| Crystal | Space group | System | Theory | Result | experiment |
|---|---|---|---|---|---|
| ClCsF₂Pb | I4mm, no. 107 | - | r2SCAN+rVV10 | heat of formation -2.5 eV per atom | - |
| potassium fluoroselenite | P2₁/m, no. 11 | - | HSE | calculated minimum direct energy gap 4.90 eV | - |
| CsRbS | P4/nmm, no. 129 | - | GGA-PBEsol | pressure derivative of the average refractive index (dn/dP) 25.11 10⁻³ per GPa; stress-optical constant C_max 15.62 per TPa; maximum acousto-optic figure of merit M2 for longitudinal waves 16.91 10⁻¹⁵ s³/kg; largest Brillouin scattering figure of merit n⁷p²/ρv 166.7 10⁻⁹ m² s/kg | - |
| Zr2I3Cl | Cm | - | r²SCAN | electron band mass 1.16 mₑ | - |
| ClIN₂Zr₂ | P2/m, no. 10 | - | r2SCAN+rVV10 | average volume per atom 19 Å3/atom | - |
| ClF₄H₄K | C2, no. 5 | gap: G0W0, wavelength: 157, thickness: 500 | an independent-particle absorption spectrum (r2SCAN+rVV10, shifted to G0W0's gap) | calculated optical absorption edge minus bandgap 0.02 eV; n at 157 nm 1.48; optical anisotropy Δn (157 nm) 0.105 | - |
| BiIn₂Ni₃ | P6/mmm, no. 191 | - | r²SCAN | net magnetic moment μ 0.0 μB per atom | - |
| PbS₂Sr | R3̄m, no. 166 | - | r2SCAN+rVV10 | heat of formation -1.6 eV per atom | - |
| ZrTi2S6 | P-31m | - | HSE | calculated minimum direct energy gap 1.61 eV | - |
| Cu₃KS₂ | P3̄m1, no. 164 | - | r2SCAN+rVV10 | average volume per atom 22 Å3/atom | Cu3KS2 (C2/m): volume = 18.23 Å³/atom (diffraction) |
| CaCl2-type platinum(IV) oxide | - | - | r²SCAN | average volume per atom 11 Å3/atom | - |
| 2H-niobium diselenide | P6₃/mmc, no. 194 | - | r2SCAN+rVV10 | solar-weighted absorptance of a planar surface 66 %; plasmonic figure of merit −ε′/ε″ at 633 nm 0.00; reflectivity at 633 nm 32 % | - |
| AlN₂P | Cc, no. 9 | - | r²SCAN | net magnetic moment μ 0.0 μB per atom | - |
| Cs3AuSn4 | Pmmn | - | r2SCAN+rVV10 | electron band mass 0.62 mₑ | - |
| dolomite-type barium titanium borate | - | - | r²SCAN | electron effective mass for density of states calculations 4.56 mₑ; m*e along the lightest axis 1.78 mₑ; energy separation to the next conduction band at the CBM 0.30 eV; valence-band DOS effective mass 3.18 mₑ; effective hole mass mh* along the direction of smallest mass 1.69 mₑ; effective hole mass mh* along the direction of largest mass 20.56 mₑ | - |
| R-31 | P2₁, no. 4 | - | rev-vdW-DF2 | crystallographic density Dx 1.70 g/cm3 | - |
| Br₃In₃Se | Pmc2₁, no. 26 | - | r2SCAN+rVV10 | net magnetic moment μ 0.0 μB per atom | - |
| Na2CO3 | Pmmn | - | HSE | calculated minimum direct energy gap 5.69 eV | - |
| Sc2Ge2O7 | Fd-3m | - | r²SCAN | crystallographic density Dx 5.20 g/cm3; decomposition energy (negative if stable) -8 meV atom⁻¹; cohesive energy of the solid 6.02 eV per atom | - |
| HgLi₂O₂ | I4/mmm, no. 139 | - | r2SCAN+rVV10 | effective hole mass mh* along the direction of largest mass 2.62 mₑ; energy separation to the next band at the valence band maximum 0.81 eV; smallest splitting between the lowest and next conduction bands near the conduction band minimum 3.03 eV; smallest separation ΔE_min to the next band for near-edge hole states 0.00 eV; absolute CBM offset between spin channels 0.00 eV; abs(Ev↑ − Ev↓) 0.00 eV | - |
| NbS₄Tl₃ | I4̄3m, no. 217 | - | r2SCAN, averaged at 300 K | direction-averaged hole mass 1.00 mₑ | - |
| AlIr₂Mg | Pmma, no. 51 | - | r²SCAN | crystallographic density Dx 12.93 g/cm3; decomposition energy (negative if stable) 13 meV atom⁻¹; cohesive energy of the solid 5.64 eV per atom; total density of states (TDOS) at EF 0.24 per eV per atom | - |
| Ba₂HfO₄ | Pnma, no. 62 | - | r²SCAN | total (electronic + ionic) dielectric constant 10 | - |
| zinc selenate | Pnma, no. 62 | - | r2SCAN+rVV10 | average volume per atom 12 Å3/atom | - |
| Cu₂HfTe₄Tl₂ | C222, no. 21 | - | r2SCAN+rVV10 | calculated bandgap energy 0.9 eV | - |
| Bi₂IS | R3̄m, no. 166 | - | rev-vdW-DF2 | heat of formation -0.3 eV per atom | - |
| Bi₂PbS₄ | Pnma, no. 62 | - | r2SCAN, of the electrons alone, at long wavelengths | refractive index 3.497; optical anisotropy Δn 0.410 | - |
| Mg5ScAl7Si5N18 | P1 | - | r²SCAN | max. thickness-shear k² 10.0 %; largest transverse piezoelectric stress coefficient e31,f of a film clamped in plane 1.38 C m⁻²; maximum energy harvesting figure of merit e31,f²/ε 18.1 GPa | - |
| N₂NaTa | Cm, no. 8 | - | r²SCAN | crystallographic density Dx 8.08 g/cm3; cohesive energy of the solid 5.77 eV per atom | - |
| NaZnScSe3 | Pnma | - | r2SCAN+rVV10 | heat of formation -1.4 eV per atom | - |
| Fe₂S₂Se | Imm2, no. 44 | - | r2SCAN+rVV10 | maximum magnetic moment on an individual atom 3.33 μB; volume magnetization μ0M 0.00 T; energy of the lowest non-ferromagnetic order relative to the ferromagnetic state -523.7 meV per magnetic atom | - |
| AlCdSbTe | R3m, no. 160 | - | r²SCAN | decomposition energy (negative if stable) 18 meV atom⁻¹ | - |